delafossite YCuO2 (R-3m) was studied in r2SCAN+D3(BJ)-ATM, where its volume per atom equals 15.2 Å^3/atom. Experiment gives Cl1 O3 Rb1 (R3m) a volume of 17.51 Å³/atom (diffraction). Cl1 O3 Rb1 (R3m) was studied in hybrid DFT (HSE06) (remark: doubtful: it relaxed to a cell whose proportions differ from the given one's by over 8%), where its volume per atom equals 18.6 Å^3/atom. Within hybrid DFT (HSE06), Ge2 Lu1 Ni2 (Fmmm) is found to have a volume per atom of 15.5 Å^3/atom. When Y3TaO7 (C2221) is measured, the volume is 13.17 Å³/atom (diffraction). Within DFT (PBEsol), Y3TaO7 (Cmcm) is found to have a volume per atom of 13.0 Å^3/atom. In the lab, unstrained K2 O5 S2 (P21/m) shows a volume of 17.50 Å³/atom (diffraction). Within PET-MAD-S 1.6+D3(BJ) (machine-learned potential), K2 O5 S2 (P2₁/m) (-2.25% biaxial strain in the (001) plane) is found to have a volume per atom of 16.6 Å^3/atom. Ag4 Cu1 Sn1 (C2/m) was studied in HSEsol, where its volume per atom equals 16.9 Å^3/atom. Al1 V2 (Cmcm) (+1% biaxial strain in the (010) plane) was studied in PET-MAD-S 1.6 (machine-learned potential), where its volume per atom equals 13.9 Å^3/atom. D023 Pd₃In was studied in MS2, where its volume per atom equals 15.7 Å^3/atom. Within CHGNet 0.3.0 (machine-learned potential), CuInSSe (I212121) (-1.5% uniaxial strain along [001]) is found to have a volume per atom of 23.4 Å^3/atom. Within MACE-MPA-0 (machine-learned potential), Au1 S2 Sc1 (R3̄m) is found to have a volume per atom of 23.0 Å^3/atom. F2 Mn2 O1 S2 Sr2 (I4/mmm) was studied in r2SCAN+rVV10, where its volume per atom equals 16.6 Å^3/atom. Within MACE-MPA-0 (machine-learned potential), N3 Nb1 Zr2 (Immm) is found to have a volume per atom of 11.8 Å^3/atom.